Simulation summary

With DFT-PBEsol, we obtain for a vanadium-on-W substitution (site 2 of 3) in monoclinic ordered W0.5Mo0.5Si2 (P2, #3) (1-in-6 replacement) an a-axis length of 4.584 Å, a unit cell dimension b of 6.547 Å, a cell length c of 7.944 Å, a doped-site bond distance d_avg, averaged over the 10 nearest neighbours of 2.578 Å and a relative change in volume per atom of -0.522 %.
Calculations on trigonal NbWSe3Te (P3m1, #156) with rev-vdW-DF2 yield an a-axis length of 3.436 Å and a cell length c of 13.11 Å.
Calculations on a Cd-on-Li substitution in tetragonal AgLiF2 (I-42d, #122) (1-in-8 replacement) with DFT-PBE yield an a-axis length of 5.196 Å, a cell length c of 8.518 Å, a doped-site bond distance d_avg, averaged over the 4 nearest neighbours of 2.215 Å and a relative change in volume per atom of 3.964 %.
With DFT-PBEsol, we obtain for post-perovskite magnesium metagermanate (Cmcm, #63) an a-axis length of 2.820 Å, a unit cell dimension b of 9.364 Å and a cell length c of 6.940 Å.
Calculations on EuTe (I4/mmm) (under -2% of biaxial strain in the (001) plane) with DFT-PBE yield an a-axis length of 4.517 Å and a cell length c of 6.534 Å.
With DFT-PBEsol, we obtain for a P-on-S substitution in a sheet of tungsten(IV) sulfide (WS2) (1-in-24 replacement) an a-axis length of 3.153 Å, a thickness excluding van der Waals radii of 3.174 Å, a doped-site bond distance d_avg, averaged over the 3 nearest neighbours of 2.423 Å and a per-atom area change ΔA/A_0 of 0.444 %.
With DFT-PBEsol, we obtain for an O-on-N substitution (5-fold site) in orthorhombic VMg3N3 (Cmcm, #63) (1-in-12 replacement) an a-axis length of 7.705 Å, a unit cell dimension b of 9.649 Å, a cell length c of 4.440 Å, an average distance from the dopant atom to the nearest neighboring atom of 1.909 Å and a relative change in volume per atom of -0.072 %.
Calculations on a P-on-O substitution (next to 1 Si) in cubic SnMg4SiO8 (F-43m, #216) (x_P = 12.5%) with DFT-r2SCAN yield an a-axis length of 8.674 Å, an average distance from the dopant atom to the nearest neighboring atom of 2.112 Å and a relative change in volume per atom of 12.10 %.
Calculations on Zn substituting for Mg in LaMg2Al3 (P6/mmm) (1 in 12) with DFT-PBEsol yield an a-axis length of 5.683 Å, a cell length c of 4.560 Å, a doped-site bond distance d_avg, averaged over the 6 nearest neighbours of 2.742 Å and a relative change in volume per atom of -1.115 %.
Calculations on orthorhombic ordered Sb2S1.5Se1.5 (Pmc21, #26) with PBE+D3(BJ) yield an a-axis length of 3.915 Å, a unit cell dimension b of 11.12 Å, a cell length c of 11.33 Å, a crystallographic density D_x of 5.525 g/cm3, an average nearest-neighbor distance of 2.622 Å and a mean interlayer spacing ⟨d⟩ of 5.664 Å.
With DFT-PBEsol, we obtain for rhombohedral HfMg2SiO6 (R3, #146) an a-axis length of 5.059 Å and a cell length c of 13.49 Å.
With DFT-PBEsol, we obtain for a Si-on-P substitution in orthorhombic Al4PAs2Sb (Pmm2, #25) (1-in-4 replacement) an a-axis length of 4.059 Å, a unit cell dimension b of 8.148 Å, a cell length c of 5.772 Å, a doped-site bond distance d_avg, averaged over the 4 nearest neighbours of 2.421 Å and a relative change in volume per atom of 0.714 %.
Calculations on YTi2Ga4 (I4/mmm) with DFT-r2SCAN yield an a-axis length of 6.715 Å and a cell length c of 5.453 Å. As measured, it has a = 6.712, c = 5.484 Å (diffraction).
With DFT-PBE, we obtain for trigonal ordered Ga0.75Al0.25N (P3m1, #156) an a-axis length of 3.197 Å and a cell length c of 10.39 Å.
With DFT-PBEsol, we obtain for In3GaAl2Sb6 (Cm) an a-axis length of 14.86 Å, a unit cell dimension b of 4.484 Å and a cell length c of 12.65 Å.
With DFT-PBE, we obtain for Si substituting for Ga in GaAl3PAs3 (R3m) (1 in 4) an a-axis length of 4.023 Å, a cell length c of 39.04 Å, a doped-site bond distance d_avg, averaged over the 4 nearest neighbours of 2.367 Å and a relative change in volume per atom of -0.361 %.
Calculations on tetragonal GaNiRuTi (P4mm, #99) with DFT-PBEsol yield an a-axis length of 3.062 Å, a cell length c of 5.630 Å, a crystallographic density D_x of 8.724 g/cm3, an average nearest-neighbor distance of 2.551 Å and a minimum nearest-neighbour distance of 2.532 Å.
With DFT-PBEsol, we obtain for a Sc-on-Zr substitution in hexagonal NiZr2As2 (P63/mmc, #194) (x_Sc = 25%) an a-axis length of 3.915 Å, a cell length c of 12.92 Å, a doped-site bond distance d_avg, averaged over the 9 nearest neighbours of 2.828 Å and a relative change in volume per atom of 0.228 %.
With DFT-PBEsol, we obtain for monoclinic silicon(IV) oxide (SiO2) (C2, #5) an a-axis length of 6.855 Å, a unit cell dimension b of 7.667 Å and a cell length c of 6.768 Å.
Calculations on cubic Laves phase Au2Na with DFT-PBE yield an a-axis length of 7.936 Å. In experiments on Au2Na (Fd-3m), a = 7.81 Å (Cu2Mg type (C15)).
With DFT-r2SCAN, we obtain for substitutional As in hexagonal diamond (carbon) (1-in-72 replacement) an a-axis length of 2.525 Å, a cell length c of 4.206 Å, a doped-site bond distance d_avg, averaged over the 4 nearest neighbours of 1.773 Å and a relative change in volume per atom of 2.602 %.
With DFT-PBEsol, we obtain for trigonal Si6CGe5 (P3m1, #156) an a-axis length of 3.793 Å and a cell length c of 18.65 Å.
With DFT-PBE, we obtain for monoclinic GST225 (Ge2Sb2Te5) (Cm, #8) an a-axis length of 13.64 Å, a unit cell dimension b of 6.104 Å and a cell length c of 9.627 Å.
Calculations on orthorhombic PdPtSi2 (Pmn21, #31) with DFT-PBE yield an a-axis length of 3.560 Å, a unit cell dimension b of 5.634 Å, a cell length c of 6.067 Å, a crystallographic density D_x of 9.761 g/cm3, an average nearest-neighbor distance of 2.447 Å and a minimum nearest-neighbour distance of 2.437 Å.